Simulation summary

PET-OMat-S (machine-learned potential) run on B2 Fe1 Ni3 (Fmm2), biaxially strained by +1.5% in the (100) plane finished: V/N = 8.9 Å³/atom
PET-OMat-S (machine-learned potential) run on O6 Pb2 Sb1 Sc1 (P4/mmm), P4/mmm atomic arrangement with 33% mixed pairs finished: V/N = 13.8 Å³/atom
DFT (PBE) run on orthorhombic tridymite (SiO2) (C2221), -3% uniaxial strain along [010] finished: V/N = 15.6 Å³/atom; vs measured: unstrained SiO2 (C2221): volume 15.08 Å³/atom (diffraction)
GFN1-xTB (tight binding) run on SiGe (P3m1), +1.5% biaxial strain in the (0001) plane finished: V/N = 23.7 Å³/atom
DFT (PBEsol) run on tantalum disulphide (Pnnm) finished: V/N = 19.0 Å³/atom; vs measured: TaS2 (Fmm2): volume 35.06 Å³/atom (diffraction)
PET-OMat-S (machine-learned potential) run on 2H-copper indium oxide (P63/mmc) finished: V/N = 14.2 Å³/atom; vs measured: CuInO2 (R-3m): volume 13.60 Å³/atom (diffraction)
MACE-MPA-0 (machine-learned potential) run on Fe1 H2 Ti1 (Cmmm) finished: V/N = 7.4 Å³/atom; vs measured: Fe1 H2 Ti1 (P2/m): volume 7.78 Å³/atom (diffraction)
DFT (PBE) run on silver chromium disulfide (R3m) finished: V/N = 18.5 Å³/atom; vs measured: volume 18.11 Å³/atom (diffraction)
r2SCAN meta-GGA run on Hg3 S1 Se1 Te1 (Imm2) finished: V/N = 30.3 Å³/atom
revPBE run on O3-NaVS2 (remark: not the ground state) finished: V/N = 19.0 Å³/atom; vs measured: NaVS2 (R3m): volume 16.98 Å³/atom (diffraction)
DFT-LDA run on B11 TiCu finished: V/N = 13.3 Å³/atom; vs measured: volume 14.22 Å³/atom (diffraction)
MACE-MPA-0 (machine-learned potential) run on B2 Fe1 Ni1 (Pmn21) (remark: doubtful: it relaxed to a cell whose proportions differ from the given one's by over 8%) finished: V/N = 7.9 Å³/atom
rev-vdW-DF2 run on Cd1 Pb1 Te2 (Pmn21) finished: V/N = 34.0 Å³/atom
PBE+U run on LiCuV2O6 (C2/c) finished: V/N = 16.5 Å³/atom
DFT (PBEsol) run on Cs2AgInCl6 double perovskite (Fm-3m) finished: V/N = 28.0 Å³/atom; vs measured: volume 28.68 Å³/atom (213 K, diffraction)
r2SCAN meta-GGA run on NaH2N (I-4), at 2 GPa finished: V/N = 10.9 Å³/atom; vs measured: NaH2N (Fddd) at ambient pressure: volume 11.79 Å³/atom (diffraction)